formula & space group & system & method & remark & result & measured \\
\hline
ZrTi$_{4}$V$_{2}$N$_{7}$ (zirconium titanium vanadium nitride) & R3m & +2% biaxial strain in (0001), no Poisson relaxation & PET-OMat-S (machine-learned potential) & - & energy relative to the unstrained cell 13.83 meV/atom; mean in-plane stress, positive in tension 10.65 GPa & - \\
CuCo4AlSe8 & F-43m & -1% uniaxial strain along [111] & PBE & doubtful: the gap is so narrow that the bands may be inverted & mean electron effective mass 0.46 m_e & - \\
Mg$_{3}$MnO$_{4}$ (magnesium manganese oxide) & Pm$\bar{3}$m & - & PBEsol & doubtful & hole mass (harmonic mean over directions) 1.375 m_e & - \\
ZnCdGaAl$_{3}$O$_{8}$ & R3m & biaxially strained by +0.75% in the (0001) plane & LDA & - & mean electron effective mass 0.30 m_e & - \\
intermetallic Eu$_{2}$ZnAl$_{3}$ & R$\bar{3}$m & - & SCAN & doubtful & density of states within about 0.2 eV of the Fermi level 1.055 states/eV per atom; spin polarisation near the Fermi level 58.47 % & - \\
CoPdNi$_{2}$Ge$_{4}$ (cobalt palladium nickel germanide) & Pm & - & optB86b-vdW & - & density of states within about 0.2 eV of the Fermi level 0.312 states/eV per atom & - \\
AlB$_{3}$N$_{2}$P$_{2}$ & R3m & pressure: 6 GPa & PBE & - & mean electron effective mass 0.40 m_e & - \\
Zr2TaNbN4 & Pmm2 & -1% biaxial strain in the (001) plane & LDA (VWN) & - & density of states within about 0.2 eV of the Fermi level 0.322 states/eV per atom & - \\
GaAlSe3 & Cm & - & MACE-MPA-0 (machine-learned potential) & without LO-TO splitting & highest zone-center phonon frequency 364 cm-1 & - \\
stishovite (silicon dioxide) & - & pressure: 12 GPa & PBE & - & static dielectric constant 10.2 & SiO2 (amorphous, vitreous silica) at ambient pressure: static permittivity = 3.8 (293 K) \\
MnO & P42/mmc & - & PET-OMat-S (machine-learned potential) & not the ground state & volume 14.0 Å³/atom & MnO (Fm-3m): volume = 10.98 Å³/atom (diffraction) \\
In$_{7}$GaAsSb$_{7}$ & Cm & - & PET-OMat-S (machine-learned potential) & - & bulk modulus 38 GPa & - \\
strontium stannate & Imma & - & PBE & - & lattice constant a 5.792 Å; lattice constant b 8.160 Å; lattice constant c 5.837 Å; density 6.123 g/cm³; mean distance to the nearest neighbour 2.173 Å; shortest distance from O to its first shell of neighbours 2.088 Å & SrSnO3 (perovskite, Pnma): density = 6.434 g/cm³ (from unit-cell volume) \\
GeCSi$_{6}$ & R3 & -3% biaxial strain in (0001), no Poisson relaxation & PBE & - & calculated band gap 0.00 eV & - \\
intermetallic Ti$_{2}$Mo$_{3}$Ni & Cm & pressure: 3 GPa & LDA & - & density of states within about 0.2 eV of the Fermi level 1.131 states/eV per atom & - \\
Li$_{4}$Ti$_{2}$SiGeO$_{10}$ & P$\bar{4}$m2 & - & WC & doubtful: it includes the strain energy of another functional's geometry & formation energy -2.54 eV/atom & - \\
SbGaAs2 & Cm & - & PBEsol & - & density 5.493 g/cm³; mean distance to the nearest neighbour 2.538 Å; lattice constant a 14.63 Å; lattice constant b 3.967 Å; lattice constant c 11.43 Å; β of the conventional cell 111.0 ° & - \\
Na2LiCo3O6 & C2/m & -3% biaxial strain in the (001) plane & PET-OMat-S (machine-learned potential) & - & energy relative to the unstrained cell 13.12 meV/atom; mean in-plane stress, positive in tension -7.944 GPa & - \\
InGa$_{3}$N$_{4}$ (indium gallium nitride) & P3m1 & biaxially strained by -0.5% in the (0001) plane & LDA & - & energy relative to the unstrained cell 0.711 meV/atom; mean in-plane stress, positive in tension -1.885 GPa & - \\
silver copper sulfide & Cmcm & biaxially strained by +2.25% in the (100) plane & PBEsol & - & lattice constant a 3.818 Å; lattice constant b 6.865 Å; lattice constant c 8.228 Å; density 6.267 g/cm³; mean distance to the nearest neighbour 2.304 Å; shortest distance from Ag to its first shell of neighbours 2.418 Å & AgCuS (Cmcm): a = 4.06, b = 6.66, c = 7.99 Å (diffraction, on the paper's own axes); unstrained AgCuS (stromeyerite, Cmcm): density = 6.26 g/cm³ \\
intermetallic Hf$_{2}$Ti$_{7}$ & Amm2 & - & WC & - & density of states within about 0.2 eV of the Fermi level 0.918 states/eV per atom & - \\
In$_{2}$GaAsBi$_{2}$ & P3m1 & pressure: 2 GPa & PBE & - & density of states within about 0.2 eV of the Fermi level 0.081 states/eV per atom & - \\
pyrochlore-type indium disilicate & - & with the lattice vectors of In$_{2}$Ge$_{2}$O$_{7}$ & HSE06@PBE & - & calculated smallest direct gap 3.353 eV & - \\
Li$_{2}$TaNbO$_{6}$ (lithium tantalum niobium oxide) & R$\bar{3}$ & -1.5% [1$\bar{1}$00] uniaxial strain & PBE & - & energy relative to the unstrained cell 1.847 meV/atom; uniaxial stress, positive in tension -3.334 GPa & - \\